Simulation summary

| Compound | Symmetry | System | Functional | Remark | Result | measured |
|---|---|---|---|---|---|---|
| rhombohedral ZnTlAlO₄ | #160 | - | DFT-PBE | - | ΔHf -1.64 eV atom⁻¹ | - |
| orthorhombic VPtNi | #44 | ε_biax = -1.2% in the (010) plane | CHGNet 0.3.0 (machine-learned potential) | - | cell volume per atom 13.1 Å³ per atom | - |
| cubic InBaF₃ | #221 | - | SevenNet-0 (machine-learned potential) | - | lowest Γ-point phonon frequency excluding acoustic modes (imaginary reported as negative) -235.8 1/cm | - |
| beta-lithium aluminide | - | ε_biax = -1% in the (111) plane | DFT-PBE | without LO-TO splitting | highest-frequency Γ mode without LO–TO splitting 394 1/cm | - |
| Pt2Se3Te | P3m1 | - | r2SCAN+rVV10 | - | computed band gap 0.00 eV | - |
| rhombohedral Cu₃TeS₃Cl | #160 | - | CHGNet 0.3.0 (machine-learned potential) | - | cell volume per atom 20.5 Å³ per atom | volume = 20.25 Å³/atom (diffraction) |
| monoclinic WMn₃Co₄P₄ | #6 | - | SevenNet-0 (machine-learned potential) | - | lowest Γ-point phonon frequency excluding acoustic modes (imaginary reported as negative) 51.83 1/cm | - |
| trigonal SnCSi₂O₈ | #156 | under 6 GPa | HSE06@PBE | - | computed band gap 5.11 eV | - |
| rhombohedral LuAl₃O₆ | #146 | under uniaxial strain of -1.6% in the [11̄00] direction | DFT-PBE | - | strain energy 2.237 meV per atom; uniaxial stress (+ tensile, − compressive) -4.519 GPa | - |
| Ge5Si7 | P3m1 | -0.5% biaxial strain in the (10-10) plane | DFT-PBE | - | cell volume per atom 21.5 Å³ per atom | - |
| monoclinic Ga₃Al₅N₈ | #8 | (001) in-plane biaxial strain of -1.5%, no out-of-plane cell relaxation | DFT-PBE | - | computed direct gap Eg,dir 3.568 eV | - |
| rhombohedral Si₂O₃H₂ | #148 | under uniaxial strain of -1.2% in the [0001] direction | r2SCAN+D3(BJ) | - | cell volume per atom 11.9 Å³ per atom | unstrained Si2O3H2 (R-3): volume = 13.20 Å³/atom (diffraction) |
| orthorhombic NbRu | #65 | - | PET-OMat-S (machine-learned potential) | - | energy per atom referenced to the P4/mmm structure 109.4 meV per atom | - |
| rhombohedral LiAuCl₂ | #166 | at the lattice parameters of LiAgCl₂ | PBE+D3(BJ) | - | hole effective mass mh* harmonically averaged over directions 0.930 m_e | - |
| trigonal Mg₂ZnO₃ | #164 | ε_biax = -1.2% in the (0001) plane | DFT-r2SCAN | - | cell volume per atom 9.3 Å³ per atom | - |
| FeB-type lanthanum monosilicide | #62 | - | DFT-r2SCAN | - | D(E) averaged from about 0.2 eV below to about 0.2 eV above EF 0.829 states/eV per atom | - |
| trigonal Ag₂InSn | #156 | ε_biax = -1% in the (0001) plane | DFT-PBEsol | - | cell volume per atom 20.7 Å³ per atom | - |
| orthorhombic K₃VF₈ | #63 | - | PBE+U | - | ΔHf -2.93 eV atom⁻¹ | - |
| β-gallium oxide | #12 | [001], [010] shear strain component = +2.25% | DFT-PBEsol | - | strain energy 0.755 meV per atom; shearing stress 1.020 GPa | - |
| hexagonal LaZn₂ | #191 | under 2 GPa | DFT-PBEsol | - | D(E) averaged from about 0.2 eV below to about 0.2 eV above EF 0.754 states/eV per atom; average Fermi velocity 4.371 10⁵ m/s | - |
| monoclinic CoPt₃Ni₂ | #12 | ε_biax = -1.5% in the (001) plane | DFT-PBEsol | - | longest center-to-vertex distance in the Pt coordination polyhedron 2.689 Å; strain along the (001) plane normal 1.458 % | - |
| In2GaSb3 | P3m1 | +2% biaxial strain in the (0001) plane | DFT (LDA) | doubtful | D(E) averaged from about 0.2 eV below to about 0.2 eV above EF 0.041 states/eV per atom | - |
| monoclinic NiCu₂Al | #10 | - | DFT-PBEsol | - | D(E) averaged from about 0.2 eV below to about 0.2 eV above EF 0.442 states/eV per atom; average Fermi velocity 5.481 10⁵ m/s | - |
| rhombohedral PbHgS₂ | #166 | - | DFT (LDA) | - | mass per unit volume 8.838 g/cc; average nearest-neighbor distance 2.773 Å; lattice constant a 4.003 Å; c 19.16 Å; ⟨d⟩ from the Pb site to its 6 NNs 2.889 Å | - |
| h-boron nitride | - | ε_biax = -1.5% in the (0001) plane | DFT-r2SCAN | - | computed band gap 4.27 eV | unstrained BN (hexagonal, P63/mmc): band gap = 6.4 eV (approximate) |
| trigonal InScAl₂N₄ | #156 | under 3 GPa | PET-OMat-S (machine-learned potential) | - | cell volume per atom 12.7 Å³ per atom | - |
| tetragonal CoNi₂AgAl₄ | #123 | - | DFT (LDA) | - | cell volume per atom 12.3 Å³ per atom | - |
| rhombohedral Li₂TaNbO₆ | #148 | ε_biax = +0.8% in the (0001) plane | DFT-PBEsol | - | electron band mass 0.60 m_e | - |
| orthorhombic Nb₃MoO₈ | #21 | - | SevenNet-0 (machine-learned potential) | doubtful: it relaxed to a cell whose proportions differ from the given one's by over 8%; without LO-TO splitting | highest-frequency Γ mode without LO–TO splitting 571 1/cm | - |
| rhombohedral Y₂Ga₅N₇ | #166 | - | DFT (LDA) | - | ΔHf -0.76 eV atom⁻¹ | - |
| trigonal CdHgZn₂S₄ | #156 | ε_biax = +1% in the (101̄0) plane | SevenNet-l3i5+D3(BJ) (machine-learned potential) | - | cell volume per atom 22.7 Å³ per atom | - |
| B2 MnZn | #221 | - | PET-OMat-S (machine-learned potential) | - | compression modulus 85 GPa | - |